Computed values

Compound; Space group; Method; Result; experimental value
LiGeBr3; #62; r2SCAN+rVV10, averaged at 300 K; mean hole mass 2.18 mₑ; -
CdSn2Br6; #166; r2SCAN+rVV10; "lowest optical vibration at Γ 16 cm⁻¹; highest vibration at Γ, with the longitudinal shift 185 cm⁻¹; mean frequency of the polar vibrations 51 cm⁻¹"; -
LiAg2Al; Fm-3m; r2SCAN; volume 16 Å³ per atom; volume 15.74 Å³/atom (diffraction)
Li4Mg3In4Cl14; Cmmm; r2SCAN+rVV10; volume 23 Å³ per atom; -